Simulation summary

- inverse perovskite Ca₃PbO: DFT (PBEsol) density 5.144 g/cm³, mean distance to the nearest neighbour 2.601 Å, lattice constant a 4.804 Å, mean distance from Ca to its 2 nearest neighbours 2.402 Å [measured: a = 4.85 Å (single crystal, 295 K, single-crystal X-ray diffraction)]
- chalcopyrite magnesium silicon nitride [No. 122], neutral missing Si atom, 32-atom cell, from the pure elements: DFT (PBEsol) formation energy 11.77 eV
- Hf₃Se₅Te [No. 156], neutral native Se interstitial, 36-atom cell: DFT (PBE) density of states within about 0.4 eV of the Fermi level 0.233 states/eV per atom
- (100)-oriented SnSi₂Ge₃ surface [No. 119], 8.1 Å film, hydrogen-capped: DFT (PBEsol) distance between the film's outermost nuclei other than H 6.214 Å, shortest distance between two atoms other than H 2.388 Å
- MgPbI4 [P-3m1], neutral Mg vacancy, 24-atom cell, from the pure elements: DFT (LDA) (remark: doubtful: it includes the strain energy of another functional's geometry) formation energy 4.84 eV
- (100)-oriented tetragonal molybdenum(IV) oxide surface, 4.7 Å film: DFT (LDA) theoretical band gap 0.00 eV
- KSbO₃ (potassium metaantimonate) [No. 148]: HSE06@PBE theoretical band gap 4.64 eV
- (100)-oriented Sn₂SSe surface [No. 31], 4.1 Å film: hybrid DFT (HSE06) electron affinity 3.88 eV
- HfSnSSe3 [P3m1]: PBE0@PBE theoretical widest gap near the Fermi level 1.700 eV, theoretical gap between filled and empty levels 1.700 eV
- (112̄0)-oriented ZrTiC surface [No. 160], 6.4 Å film: PW91 work function 2.45 eV
- In₅GaTe₆, two-dimensional (2D) nanosheet: DFT (r2SCAN) formation energy -0.45 eV per atom
- PbCdTe₂ [No. 166]: DFT (PBE) lattice constant a 4.490 Å, lattice constant c 21.94 Å
- HfZrS₃Te [No. 156], neutral missing S atom (site 1 of 3), 24-atom cell, from the pure elements: PBE+D3(BJ) formation energy 4.46 eV
- TaNb5N6 [P-62m]: DFT (PBE) lattice constant a 5.126 Å, lattice constant c 5.771 Å, density 9.225 g/cm³, mean distance to the nearest neighbour 2.230 Å, shortest distance between two atoms 2.224 Å
- (001)-oriented monoclinic tricobalt tetraselenide surface, 5.3 Å film: DFT (PBEsol) mean distance to the nearest neighbour 2.183 Å, distance between the film's outermost nuclei 4.434 Å, shortest distance between two atoms 2.142 Å
- (112̄0)-oriented NiAs-type nickel bismuthide surface [No. 194], 10.3 Å film: DFT (LDA) work function 4.55 eV
- Ti₂CN [No. 47], Zr atom occupying a Ti lattice site (next to 6 N), 16.7% Zr: DFT (PBEsol) lattice constant a 3.057 Å, lattice constant b 4.319 Å, lattice constant c 9.148 Å, mean distance from the doped site to its 6 nearest neighbours 2.191 Å, change in volume per atom 4.955 %
- WMoO5 [Amm2], (010) surface, 3.7 Å film: DFT (PBEsol) density of states within about 0.2 eV of the Fermi level 0.345 states/eV per atom
- Ni₂Ge (dinickel germanide) [No. 194], (101̄0) surface, 3.4 Å film: DFT (PBEsol) work function 4.64 eV
- ScTaB2 [Pmn21], (100) surface, 9.4 Å film: PET-OMat-S (machine-learned potential) surface energy 2.61 J/m²
- (112̄0)-oriented gamma-molybdenum monocarbide surface, 4.3 Å film: DFT (r2SCAN) density of states within about 0.2 eV of the Fermi level 0.578 states/eV per atom
- Zn₃GaAlO₆ [No. 160], Si atom occupying a Ga lattice site, 1 in 4: DFT (PBEsol) theoretical widest gap near the Fermi level 1.193 eV, theoretical gap between filled and empty levels 0.000 eV
- BiAs (bismuth arsenide), (100) slab, about 11 Å thick, with P for the outermost As: DFT (PBE) theoretical band gap 0.00 eV
- Mo2S3Se [Pmn21], neutral S vacancy (site 1 of 3), 24-atom cell, from the pure elements: PBE+D3(BJ) formation energy 3.41 eV
- InGaAlSb₃ [No. 156], neutral missing Ga atom, 24-atom cell: DFT (PBEsol) mean outward shift of the defect site's first shell of neighbours -0.284 Å, largest shift of a host atom 0.382 Å
- ScGaN₂ [No. 166]: DFT (PBE) static dielectric constant 52.9
- TlVO₃ (thallium(I) metavanadate) [No. 57]: HSEsol theoretical smallest direct gap 3.999 eV
- face-centered cubic elemental tin: DFT (r2SCAN) theoretical band gap 0.00 eV [measured: Sn (Fd-3m): band gap 0 eV (at an unstated temperature)]
- CaCN2 [R-3m], (11-20) surface, 3.7 Å film: DFT (r2SCAN) electron affinity 1.56 eV
- Sc₂Te₃ (scandium sesquitelluride) [No. 166], two-dimensional (2D) nanosheet, 2 layers: PBE+D3(BJ) ionization potential 5.13 eV
- (100)-oriented α-diplatinum silicide surface, 4.0 Å film: WC (remark: doubtful: it includes the strain energy of another functional's geometry) surface energy 1.89 J/m²
- WS₂ (tungsten(IV) sulfide), neutral missing S atom in a sheet, 36-atom cell: DFT (PBE) electron affinity 4.15 eV